La$_2$RuFeSi$_4$ [Amm2]; PET-OMat-S (machine-learned potential); bulk modulus B$_0$: 105 GPa
Sc4RuRh [I422], at 4 GPa; HSE06; bulk modulus B$_0$: 116 GPa
ZrTiNi2Si2 [P-4m2]; N12; bulk modulus B$_0$: 168 GPa
Pt$_3$Rh$_2$Al [Cmmm]; SevenNet-0 (machine-learned potential); bulk modulus B$_0$: 185 GPa
Ti$_4$CoHg$_3$ [P4/mmm], fixed Ti$_4$CoZn$_3$ cell; PET-OMat-S (machine-learned potential); bulk modulus B$_0$: 235 GPa
MnF$_3$ [Pm-3m]; PBEsol; bulk modulus B$_0$: 116 GPa
BaTaO3 [Pm-3m]; r2SCAN; bulk modulus B$_0$: 196 GPa
Ba$_2$AgIn$_4$Al$_3$ [P-4m2]; HSE06; bulk modulus B$_0$: 46 GPa
InHgGaF$_6$ [P312]; PET-MAD-S 1.6 (machine-learned potential); bulk modulus B$_0$: 35 GPa
MnCo$_2$Fe$_8$ [C2/m]; MACE-MPA-0 (machine-learned potential); bulk modulus B$_0$: 196 GPa
NaCl-type ZnS; r2SCAN; bulk modulus B$_0$: 98 GPa; vs experiment: bulk modulus 85 GPa (high-pressure phase, extrapolated to zero pressure, diamond-anvil powder XRD)
BaBiCuSe$_3$ [Cmcm]; MACE-MPA-0 (machine-learned potential); bulk modulus B$_0$: 39 GPa
Bi$_2$CF$_2$ [P-3m1], fixed Y$_2$CF$_2$ cell; PBEsol; bulk modulus B$_0$: 183 GPa
LaPtO$_4$ [P-1]; PET-OMat-S (machine-learned potential); bulk modulus B$_0$: 78 GPa
Ta$_2$Co$_9$Ni [P4/mmm]; r2SCAN; bulk modulus B$_0$: 224 GPa
Co8PtIr [P3m1]; SevenNet-0 (machine-learned potential); bulk modulus B$_0$: 224 GPa
UAsSe [P4/nmm]; MACE-MPA-0 (machine-learned potential); bulk modulus B$_0$: 82 GPa; vs experiment: bulk modulus 99 GPa
NiPtSn$_8$ [C222]; SevenNet-0 (machine-learned potential); bulk modulus B$_0$: 56 GPa
YZr$_4$TiGe$_4$ [P4/m]; PBEsol; bulk modulus B$_0$: 122 GPa
CaCl$_2$ [Pnma]; CHGNet 0.3.0+D3(BJ) (machine-learned potential) (remark: doubtful: it relaxed to a cell whose proportions differ from the given one's by over 8%); bulk modulus B$_0$: 20 GPa
Ba$_3$HfZr$_2$P$_6$ [C2/m]; r2SCAN; bulk modulus B$_0$: 76 GPa
Li$_2$O [P4$_2$/mnm]; MACE-MPA-0 (machine-learned potential); bulk modulus B$_0$: 63 GPa; vs experiment: Li2O (Fm-3m): bulk modulus 82 GPa (300 K, from elastic constants by inelastic neutron scattering)
CaMnF$_6$ [P312]; MACE-MPA-0 (machine-learned potential); bulk modulus B$_0$: 45 GPa
NaAgF$_2$ [Pmma]; SevenNet-0 (machine-learned potential); bulk modulus B$_0$: 43 GPa
CoPdTi$_2$ [Pm]; EAM (force field) (remark: doubtful: it relaxed to a cell whose proportions differ from the given one's by over 8%); bulk modulus B$_0$: 141 GPa
TiNi4S4 [I-42m]; PBEsol; bulk modulus B$_0$: 125 GPa
C6Br6 [P21/c]; r²SCAN+D3(BJ); bulk modulus B$_0$: 12 GPa; vs experiment: bulk modulus 9.1 GPa (experimental value quoted from Vaidya and Kennedy 1971)
Zr4MnPd3 [P4/mmm]; PET-OMat-S (machine-learned potential); bulk modulus B$_0$: 134 GPa
Pt$_5$Zn$_3$ [Pbam]; PBEsol; bulk modulus B$_0$: 221 GPa
BaLaTi2O6 [P4/mmm]; SevenNet-l3i5 (machine-learned potential); bulk modulus B$_0$: 161 GPa
Ni$_3$Ag$_7$ [C2/m]; EAM (force field); bulk modulus B$_0$: 118 GPa
CoNi$_4$Cu$_2$ [C2/m]; EAM (force field); bulk modulus B$_0$: 163 GPa